Calculated properties

HSE06@PBE gives GeSi2N4 (Pm) (-2.4% biaxial strain in the (100) plane) a theoretical smallest valence-to-conduction band gap at the same k-point of 5.600 eV.

PBE predicts that Cu2Se (Cmcm) has a theoretical band gap E_g of 0.0 eV. In experiments on Cu2Se (phase not stated), the band gap is 1.2 eV (possibly direct).

HSE06+D3(BJ) predicts that α-GaN has a theoretical band gap E_g of 3.0 eV. Experimentally, GaN (P63mc) has a band gap of 3.42 eV (wurtzite, 300 K).

LDA predicts that Zr2PbSrO6 (Pmm2) (remark: doubtful) has an average electron effective mass of 1.21 m_0.

GW (G0W0 from PBE) gives c-BN (-0.8% biaxial strain in the (001) plane) a theoretical band gap E_g of 6.0 eV. As measured, unstrained BN (cubic, F-43m) has a band gap of 6.1 eV (single crystal, indirect, absorption onset, reflectance and transmittance).

SevenNet-l3i5 (machine-learned potential) gives ordered Ga0.75Al0.25N (Pm) a bulk modulus B_0 of 177 GPa.

PBE predicts that OsNbLi2S6 (R-3) (at 6 GPa) has a DOS within ~0.2 eV of E_F of 0.661 states/eV per atom.

PBE gives HfSiO4 (R-3m) (+0.75% biaxial strain in the (0001) plane) a volume of 23 Å3/atom. As measured, unstrained HfSiO4 (I41/amd) has a volume of 10.73 Å³/atom (diffraction).

r2SCAN gives B2 MgSc (Pm-3m) (+2% uniaxial strain along [110]) a lowest optical phonon frequency at Γ (imaginary shown as negative) of 260.7 cm-1.

GFN1-xTB (tight binding) predicts that AlB6N4As3 (Cm) has a lowest optical phonon frequency at Γ (imaginary shown as negative) of 78.02 cm-1.

r2SCAN predicts that Al2CaSrO6 (P4/mmm) (-1.5% uniaxial strain along [001]) has a DOS within ~0.2 eV of E_F of 0.610 states/eV per atom.

PBE gives AgRbF3 (Pm-3m) (started as Cmmm) a bulk modulus B_0 of 56 GPa.

PBE gives In2Zn (I4/mcm) (+2.4% uniaxial strain along [001]) a volume of 23 Å3/atom.

PBE predicts that SnSiGe2 (Pm) (+2% uniaxial strain along [001]) has a theoretical band gap E_g of 0.0 eV.

PBEsol gives Au5Ba (P6/mmm) a volume of 21 Å3/atom. Measurements on it find a volume of 21.23 Å³/atom (diffraction).

PBEsol+U predicts that Ba2HfTiO6 (P4/mmm) (remark: doubtful: it includes the strain energy of another functional's geometry) has a ΔE relative to the Pmm2 configuration of -9.450 meV per atom.